Calculated properties

tetragonal Ga3PSb2 (#119) | SevenNet-0 (machine-learned potential) | formation energy: -0.19 eV/atom
rhombohedral CoTi (#166) | DFT-LDA (remark: doubtful: it includes the strain energy of another functional's geometry) | formation energy: -0.11 eV/atom [experiment: CoTi (Pm-3m): formation enthalpy = -82.6 kJ/mol (298 K, direct synthesis calorimetry)]
orthorhombic ordered Mg0.4Cd0.6O (#44) | MACE-MPA-0 (machine-learned potential) | formation energy: -1.77 eV/atom
InBP2 (R3m) | PET-OMAD-S (machine-learned potential) | formation energy: 0.12 eV/atom
rhombohedral GeSb2Se2Te2 (#166) | rVV10 | formation energy: -0.05 eV/atom
hexagonal GaInLu2O6 (#187) | MACE-MPA-0 (machine-learned potential) | formation energy: -2.84 eV/atom
monoclinic Au2BiSbTe4 (#9) | r²SCAN+rVV10 (remark: doubtful: it includes the strain energy of another functional's geometry) | formation energy: -0.07 eV/atom
trigonal AuCu5I6 (#156) | MACE-MPA-0 (machine-learned potential) | formation energy: -0.23 eV/atom
orthorhombic Al2Co2O9Sb2 (#55) | PBE+U | formation energy: -2.15 eV/atom
orthorhombic CHf4N2 (#66) | PET-OMat-S (machine-learned potential) | formation energy: -1.37 eV/atom
tetragonal Ga2MnSe4 (#121) | DFT (PBEsol) (remark: doubtful: it includes the strain energy of another functional's geometry) | formation energy: -0.47 eV/atom
monoclinic CdSeSnTe (#5) | DFT (r2SCAN) (remark: doubtful: it includes the strain energy of another functional's geometry) | formation energy: -0.41 eV/atom